DFT results

* silver sulfide (Ag2S) [Pn-3m, no. 224]: LDA V/N 24.3 Å^3/atom [experimental value: Ag2S (P21/c): volume = 18.90 Å³/atom (diffraction)]
* LiInIr4O8 [F-43m, no. 216]: PBE V/N 12.6 Å^3/atom
* Sr2RuTaO6 [P4/mmm]: AM05 V/N 12.6 Å^3/atom
* Ni4SiGe3 [Pm, no. 6], P = 6 GPa: SevenNet-l3i5 (machine-learned potential) V/N 12.7 Å^3/atom